First-principles data

formula  symmetry  system  theory  remark  result  experiment
graphite (C)  P63/mmc  neutral F interstitial, 48-atom cell  vdW-DF-C09  doubtful: the moment doesn't fit the electron count, so bands are partly filled on this k-mesh  net spin moment of the cell 0.556 μB; largest spin moment on one atom 0.058 μB  -
defect stannite In2Se4Zn  -  (101) facet, thickness t = 15.3 Å  PBE+D3  -  theoretical smallest direct gap 0.969 eV  In2Se4Zn (I-42m): band gap 1.82 eV (film, 293 K, optical absorption)
InAl2P3  P3m1  (11-20) surface, 4.0 Å film  HSE06@PBE  -  theoretical smallest direct gap 2.986 eV  -
CKNS  Pbcm  (010) facet, thickness t = 13.1 Å  DFT (r2SCAN)  -  electron affinity 1.56 eV  -
Mo4Nb3  C2/m  (001) facet, thickness t = 7.1 Å  PBE+rVV10L  doubtful: it includes the strain energy of another functional's geometry  surface energy 3.24 J/m2  -
orthorhombic N2SiZn  Pna21  (100) facet, thickness t = 7.9 Å  DFT (PBEsol)  -  theoretical band gap 2.08 eV  -
half-Heusler BiLuPt  F-43m  neutral Lu vacancy (V_Lu), 24-atom simulation cell  DFT-LDA  -  mean outward shift of the defect site's first shell of neighbours 0.086 Å; largest shift of a host atom 0.108 Å  -
OSr  -  (001) surface slab, thickness ≈ 13 Å  HSE03  -  ionization energy 4.40 eV  -
Fe3Al  Fm-3m  (110) surface, 8.1 Å film  DFT (PBE)  -  net moment 1.66 μB/atom  -
C2NbSi  P63mc  neutral Nb vacancy (V_Nb), 32-atom simulation cell  DFT-LDA  -  mean outward shift of the defect site's first shell of neighbours 0.093 Å; largest shift of a host atom 0.099 Å  -
Ge4Pd5Pt3Si4  Cm  -  DFT (PBE)  -  mean distance from Pd to its 6 nearest neighbours 2.574 Å; mean distance from Pt to its 6 nearest neighbours 2.568 Å  -
As3SbTa5  Cm  -  PET-OMAD-S (machine-learned potential)  -  transverse speed of sound in a polycrystal 2.353 km/s; elastic Debye temperature 293.6 K  -
FeMn2Sn  Ama2  (100) facet, thickness t = 6.3 Å  DFT (PBEsol)  -  net moment 2.14 μB/atom  -
MgZn2Te3  Imm2  (100) surface, 4.4 Å film  WC  -  theoretical band gap 2.77 eV  -
Al6PSb4As  Pm  -  DFT (r2SCAN)  -  hole mass (harmonic mean over directions) 0.230 m_e; energy of mixing from Al6PAs5 and Al6PSb5 in the Pm structure 18.30 meV/atom  -
Pt2Se6Sn  P-3m1  neutral Sn vacancy (V_Sn), 36-atom simulation cell  r²SCAN+D3(BJ)  -  density of states within about 0.4 eV of the Fermi level 0.378 states/eV per atom  -
MoSe2Te2W  P3m1  Cr on the W site (Cr_W), substituted fraction x = 1/4  vdW-DF-cx  doubtful  theoretical widest gap near the Fermi level 0.454 eV; theoretical gap between filled and empty levels 0.454 eV  -
H3Li2Na  P-3m1  -  TASK  -  theoretical widest gap near the Fermi level 6.255 eV; theoretical gap between filled and empty levels 6.255 eV  -
SSe2Sn3  P-3m1  (10-10) facet, thickness t = 14.4 Å  DFT (PBE)  -  ionization energy 4.40 eV  -
CHfNZr  R3m  W on the Zr site (W_Zr), 25% W doping  DFT (r2SCAN)  -  density of states within about 0.4 eV of the Fermi level 0.262 states/eV per atom  -
GaLaO4Sr  I4mm  (100) facet, thickness t = 7.7 Å  DFT (PBE)  -  electron affinity 1.46 eV  -
O5Ti4  I4/m  -  DFT (PBE)  -  lattice constant a 6.635 Å; lattice constant c 4.173 Å; density 4.906 g/cm³; mean distance to the nearest neighbour 2.046 Å; shortest distance between two atoms 2.014 Å  a = 6.594 Å (ordered tetragonal superstructure, long annealed at 700 and 400 C)
chalcopyrite CuGaSe2  -  (110) facet, thickness t = 5.9 Å  PW91  doubtful: it includes the strain energy of another functional's geometry  surface energy 0.40 J/m2  -
Pt3Al  Pm-3m  In substituting for Al, 1 in 8  PBE+rVV10L  -  density of states within about 0.4 eV of the Fermi level 0.619 states/eV per atom  -
FeGa3  P42/mnm  (001) surface, 16.4 Å film  DFT (PBE)  doubtful  surface energy 1.75 J/m2  -
hexagonal Na3Sb  -  (0001) facet, thickness t = 19.1 Å  PBE+D3  -  ionization energy 2.34 eV  Na3Sb (P63/mmc): ionisation energy 3.1 eV (film, effective photoemission threshold of photocathode)
In2Al2BAs5  Cm  (010) surface, 4.0 Å film  PET-MAD-S 1.6+D3(BJ) (machine-learned potential)  -  surface energy 0.64 J/m2  -
MnRh  Pm-3m  (110) surface, 4.2 Å film  DFT (PBEsol)  -  mean distance to the nearest neighbour 2.545 Å; distance between the film's outermost nuclei 2.321 Å; shortest distance between two atoms 2.545 Å  -
fcc Ni  -  (001) facet, thickness t = 14.1 Å  DFT (PBE)  -  surface energy 2.21 J/m2  Ni (Fm-3m): mean surface energy 1.82 J/m²
O3PbTi  R3m  -  DFT (PBE)  doubtful  lattice constant c 7.042 Å  -
ISi2Y3  P-3m1  (11-20) facet, thickness t = 8.3 Å  DFT (PBEsol)  -  surface energy 1.20 J/m2  -
BaCo2As2  I4/mmm  (101) surface, 7.3 Å film  DFT (PBEsol)  -  surface energy 1.05 J/m2  -